{"formula": "O1 S2 Sr3", "sg": "P-3m1", "xc": "r²SCAN", "calculated band gap [eV]": 2.86}
{"formula": "ordered HgS0.25Se0.25Te0.5", "sg": "I-42m", "xc": "WC", "remark": "doubtful: it includes the strain energy of another functional's geometry", "energy of formation [eV per atom]": -0.16}
{"formula": "Ti6PtSn2", "sg": "P-62m", "xc": "BEEF-vdW", "energy of formation [eV per atom]": -0.38}
{"formula": "B2 Hf1 Ni2", "sg": "Fmmm", "xc": "r²SCAN", "density of states within about 0.4 eV of the Fermi level [states/eV per atom]": 0.507}
{"formula": "Ir6 W1 Zr1", "sg": "P-6m2", "xc": "HSE06", "volume [Å³ per atom]": 14.7}
{"formula": "Ca1 Sb1 Sr1", "sg": "I4/mmm", "xc": "r2SCAN+SOC", "calculated band gap [eV]": 0.36}
{"formula": "Ba2 O5 Y2", "sg": "Ima2", "xc": "r²SCAN", "remark": "doubtful", "hole mass (harmonic mean over directions) [m_e]": 0.921}
{"formula": "Ag5 Ba2 Bi1 S1 Se5", "sg": "Cm", "xc": "PET-MAD-S 1.6+D3(BJ) (machine-learned potential)", "bulk modulus [GPa]": 51}
{"formula": "Al1 Ge1 W6", "sg": "Pm-3", "xc": "MACE-MPA-0 (machine-learned potential)", "energy of formation [eV per atom]": 0.03}
{"formula": "In1 Ru1 Sc2", "sg": "P4/mmm", "case": "at 4.5 GPa", "xc": "PET-OMAD-S (machine-learned potential)", "lowest optical phonon at the zone centre (negative if imaginary) [cm⁻¹]": 122.1}
{"formula": "MgGe4O9", "sg": "C2", "xc": "r²SCAN", "calculated smallest direct gap [eV]": 3.691}
{"formula": "Al1 Co2 Cu1", "sg": "Fm-3m", "case": "on the lattice of Rh2CuAl", "xc": "PBEsol", "net moment [μB per atom]": 0.34}
{"formula": "B2 Ca1 O6 Zr1", "sg": "R-3c", "xc": "LDA", "energy of formation [eV per atom]": -3.29}
{"formula": "cubic MgZrF6", "xc": "r²SCAN", "energy of formation [eV per atom]": -3.97}
{"formula": "chalcopyrite CuGaS2", "sg": "I-42d", "case": "-1% uniaxial strain along [110]", "expt.": "unstrained CuGaS2 (chalcopyrite, I-42d): band gap 2.48 eV (polycrystal, 300 K, direct, photoacoustic spectroscopy)", "xc": "PBEsol", "calculated band gap [eV]": 0.83}
{"formula": "InGa3AlN5", "sg": "R3m", "case": "-1.6% biaxial strain in the (0001) plane", "xc": "HSE06", "lattice constant a [Å]": 3.174, "lattice constant c [Å]": 40.09, "density [g/cm³]": 5.995, "mean distance to the nearest neighbour [Å]": 1.934, "shortest distance from Ga to its first shell of neighbours [Å]": 1.914, "longest distance from Ga to its first shell of neighbours [Å]": 1.951}
{"formula": "Al1 Bi1 Cd2 O6", "sg": "R3", "xc": "PBEsol", "lowest optical phonon at the zone centre (negative if imaginary) [cm⁻¹]": 86.98}
{"formula": "ordered W0.5Mo0.5Se1.5Te0.5", "sg": "P3m1", "xc": "HSE06+D3(BJ)", "calculated smallest direct gap [eV]": 1.353}
{"formula": "B1 Co2 Ge1 Lu1", "sg": "I4mm", "xc": "MS2", "density of states within about 0.2 eV of the Fermi level [states/eV per atom]": 0.390}
{"formula": "LaZn2AlGe", "sg": "Imm2", "xc": "r²SCAN", "volume [Å³ per atom]": 19.6}
{"formula": "zinc-blende BeSe", "expt.": "BeSe (F-43m): highest zone-centre phonon 501 cm⁻¹ (film, Raman scattering)", "xc": "PBEsol", "remark": "without LO-TO splitting", "top optical phonon [cm⁻¹]": 511}
{"formula": "Cs1 F6 Os1", "sg": "R-3", "xc": "vdW-DF-cx", "energy of formation [eV per atom]": -2.32}
{"formula": "Be1 Cd3 S2 Te2", "sg": "R3m", "xc": "SCAN", "remark": "doubtful: it includes the strain energy of another functional's geometry", "energy of formation [eV per atom]": -0.60}
{"formula": "Ge1 Hg1 Na2 S1 Se2 Te1", "sg": "P1", "xc": "HISS", "mean electron mass [electron masses]": 0.18}
{"formula": "ordered Sn0.5Si3Ge2.5C", "sg": "R3m", "xc": "GFN1-xTB (tight binding)", "volume [Å³ per atom]": 20.0}
{"formula": "Ni1 Pb1 Zr2", "sg": "P21/m", "case": "on the lattice of Zr2NiGe", "xc": "N12", "density of states within about 0.2 eV of the Fermi level [states/eV per atom]": 0.971}
{"formula": "beta-ZrMo2O8", "case": "+2% uniaxial strain along [100]", "xc": "r²SCAN", "remark": "without LO-TO splitting", "top optical phonon [cm⁻¹]": 1021}
{"formula": "As2 Ga1 In2 P1", "sg": "Cm", "xc": "r²SCAN", "highest zone-centre vibration of the computed cell [cm⁻¹]": 326.1}
{"formula": "ordered BeHg0.5Zn0.5S2", "sg": "Cm", "case": "on the lattice of Be2HgZnSe4", "xc": "PBEsol", "lowest optical phonon at the zone centre (negative if imaginary) [cm⁻¹]": 45.55}
{"formula": "SrIn2I4", "sg": "C2/m", "xc": "DD-r2SCANH+SOC", "calculated band gap [eV]": 3.60}
{"formula": "Au1 Fe4 Zr1", "sg": "F-43m", "xc": "MACE-MPA-0 (machine-learned potential)", "remark": "without LO-TO splitting", "top optical phonon [cm⁻¹]": 220}
{"formula": "Al3 B1 Ga1 Sb5", "sg": "R3m", "xc": "PBEsol+D3(BJ)", "density of states within about 0.2 eV of the Fermi level [states/eV per atom]": 0.033}